Ag1 S2 Ti1 (R3m) | GGA-PBE | density: 5.132 g/cm^3 | mean NN distance: 2.540 Å | unit-cell edge length a: 3.433 Å | cell parameter along the c axis: 20.91 Å | ⟨d⟩ from the Ti site to its 6 NNs: 2.466 Å
ordered In0.5Al0.5P0.5As0.5 (P3m1), +4.5% uniaxial deformation along [11-20], cell otherwise fixed | GGA-PBEsol | calculated Eg (direct): 0.298 eV
ordered Si0.5Ge0.375Sn0.125 (Pm), +0.75% isotropic strain within the (100) plane | GGA-PBE | longest Sn bond length in the first coordination shell: 2.647 Å | ε⊥ (normal to the (100) plane): -0.207 %
ordered ZnS0.75Se0.25 (P3m1), under uniaxial strain of -1% in the [0001] direction | LDA | hole effective mass mh* harmonically averaged over directions: 0.357 mₑ | strain energy: 0.980 meV atom⁻¹ | tension-positive uniaxial stress: -1.309 GPa
Al6 As5 Ga1 Sb2 (R3m), +0.8% isotropic strain within the (0001) plane | PET-OMat-S (machine-learned potential) | volume per atom: 25.7 A^3/atom
As1 In4 N3 (Amm2), biaxially strained by +2% in the (010) plane, cell otherwise fixed | GGA-PBEsol | electronic DOS in a window of about ±0.2 eV centered on the Fermi energy: 0.129 states/eV per atom
Al1 As3 In2 (P3m1) | r²SCAN+rVV10 | volume per atom: 26.3 A^3/atom
Al4 Ga1 In1 N6 (P3m1), +1.5% isotropic strain within the (0001) plane | GGA-PBE | calculated Eg (direct): 1.615 eV
In1 P1 S1 Zn1 (R3m) | LDA | hole effective mass mh* harmonically averaged over directions: 0.202 mₑ
ordered Sc0.6In0.4N (R-3m), +0.8% isotropic strain within the (0001) plane | GGA-PBEsol (remark: doubtful: the differences between the cells may be largely numerical noise or rounding) | conduction-band effective mass: 0.37 mₑ
ε-Cu3Sn (Pmmn), -0.75% isotropic strain within the (001) plane | PET-OMAD-S (machine-learned potential) | volume per atom: 13.7 A^3/atom; vs lab value: unstrained Cu3Sn (Pmmn): volume = 14.05 Å³/atom (diffraction)
Cd3 In2 O8 Sn1 (Cm), -0.8% isotropic strain within the (010) plane | GGA-PBEsol | unit-cell edge length a: 18.24 Å | cell length b: 3.517 Å | cell parameter along the c axis: 6.232 Å | density: 6.803 g/cm^3 | mean NN distance: 2.103 Å | min. Cd–1NN distance: 2.141 Å
O6 Ru1 Sr2 Zr1 (I4/m) | SevenNet-0 (machine-learned potential) (remark: without LO-TO splitting) | highest optical phonon frequency at Γ: 748 cm^-1
As4 Co6 Sr1 (P-6m2) | GGA-PBE | largest single-site spin moment (m_max): 0.110 Bohr magnetons
ordered AlSe0.75S0.25 (P3m1) | LDA | calculated band gap Eg: 1.00 eV
Fe1 La2 O6 Ti1 (R-3) | GGA-PBEsol | unit-cell edge length a: 5.599 Å | cell parameter along the c axis: 13.25 Å | density: 6.613 g/cm^3 | mean NN distance: 2.052 Å | min. Ti–1NN distance: 1.957 Å | longest Ti bond length in the first coordination shell: 1.957 Å
Cd1 O3 Si1 (Cm), lattice parameters set to ZnSiO3 values | r²SCAN (remark: doubtful) | hole effective mass mh* harmonically averaged over directions: 1.702 mₑ
Co6 Ge5 Si1 Ti1 (P6mm), at 5 GPa | LDA | magnetization M: 0.00 μ_B/atom
Zn2SSe (P-4m2), -2.4% biaxial strain in the (001) plane, other dimensions held | Stillinger-Weber (force field) | strain energy: 14.81 meV atom⁻¹ | mean in-plane stress σ∥ (positive = tensile): -4.997 GPa
S10 Sb1 Ta3 (P4mm) | GGA-PBE | electronic DOS in a window of about ±0.4 eV centered on the Fermi energy: 0.296 states/eV per atom
BaCaHf2O6 (I4mm) | LDA (remark: without LO-TO splitting) | highest optical phonon frequency at Γ: 853 cm^-1
ordered Mg0.75Zn0.25O (R-3m), under uniaxial strain of +1% in the [0001] direction | GGA-PBE (remark: doubtful) | mean lateral strain ε_lat: -0.173 %
Bi1 I6 Sb1 (R3) | vdW-DF-cx (remark: doubtful) | hole effective mass mh* harmonically averaged over directions: 1.521 mₑ
Li2 O7 W2 (P-1), -2% isotropic strain within the (001) plane | optB88-vdW | conduction-band effective mass: 3.44 mₑ